First-principles data

1. TaNbS$_{5}$ [Pmn2$_{1}$, No. 31]: MACE-MPA-0+D3(BJ) (machine-learned potential) (remark: doubtful: it relaxed to a cell whose proportions differ from the given one's by over 8%) min. optical phonon freq. at Γ (imag. as negative) 24.57 cm^-1
2. Na$_{3}$WN$_{3}$ [Cc, No. 9], +1.5% (010) biaxial strain, out-of-plane dimension fixed: PBEsol CBM effective mass 0.74 m₀
3. ordered Sc$_{0.5}$Al$_{0.5}$N [C2/m, No. 12], -3% [001] uniaxial strain: PBEsol (remark: without LO-TO splitting) highest optical phonon frequency at Γ 736 cm^-1
4. TiSnS$_{2}$Se$_{2}$ [Pm, No. 6]: PBE+D3(BJ) crystal density 4.827 g/cm³, mean NN distance 2.507 angstrom, a-axis lattice constant 5.866 angstrom, lattice constant b 3.536 angstrom, lattice parameter c 6.446 angstrom, lattice parameter β (conventional cell) 90.41 deg
5. Nb$_{4}$TaVC$_{2}$N$_{4}$ [Cm, No. 8], +1% [100] uniaxial strain: r2SCAN+rVV10 near-Fermi-level density of states (DOS, window half-width ≈ 0.4 eV) 0.475 states/eV per atom
6. In2Sb2SeTe5, sheet: PBEsol enthalpy of formation -0.18 eV atom⁻¹
7. In$_{2}$GaSb$_{3}$ [Imm2, No. 44], +3.6% [100] uniaxial strain: PBEsol (remark: without LO-TO splitting) highest optical phonon frequency at Γ 203 cm^-1
8. ordered Ta$_{0.5}$Nb$_{0.5}$N [Cm, No. 8]: PBE (remark: doubtful) hole effective mass (harmonic mean over directions) 0.181 m₀
9. fcc Pd, +1% [111] uniaxial strain: PET-OMAD-S (machine-learned potential) ΔE vs. the undeformed cell 0.804 meV per atom, uniaxial tensile stress (negative in compression) 1.724 GPa
10. Ba$_{2}$CaWO$_{6}$ [I4/m, No. 87], (110) in-plane biaxial strain of -1.5%: rSCAN calculated VBM–CBM gap 3.01 eV [measured: unstrained Ba2CaWO6 (I4/m): optical gap 3.6 eV (at room temperature, from the onset of optical absorption)]
11. ZnBi2SnO6 [R3]: PBEsol hole effective mass (harmonic mean over directions) 2.067 m₀
12. CoFePt2Ni4 [Pmmm], -1.6% biaxial strain in the (001) plane: EAM (force field) ΔE vs. the undeformed cell 3.056 meV per atom, mean in-plane normal stress in the tension-positive convention -2.762 GPa